r2SCAN meta-GGA predicts that Rb5F6 (C2/m) has a V/N of 24.7 Å³/atom.

r2SCAN meta-GGA predicts that AlCaF<sub>6</sub>Fr (#74) has a V/N of 16.5 Å³/atom.

r2SCAN meta-GGA predicts that AlF<sub>5</sub>In<sub>2</sub> (#123) has a V/N of 18.0 Å³/atom.

r2SCAN+rVV10 predicts that Ho7FeI12 (#148) has a V/N of 35.6 Å³/atom. In the lab, Ho7FeI12 (R-3) shows a volume of 35.89 Å³/atom (293 K, diffraction).

r2SCAN meta-GGA predicts that Ba<sub>2</sub>Ga<sub>6</sub>RhRu (#71) has a V/N of 22.4 Å³/atom.

r2SCAN meta-GGA gives CoMo<sub>3</sub>Zr<sub>2</sub> (#194) a V/N of 17.2 Å³/atom.

r2SCAN+rVV10 gives CCl<sub>15</sub>Pa<sub>6</sub> (#107) a V/N of 26.8 Å³/atom.

r2SCAN meta-GGA predicts that V4MoMn (P4/mmm) has a V/N of 13.4 Å³/atom.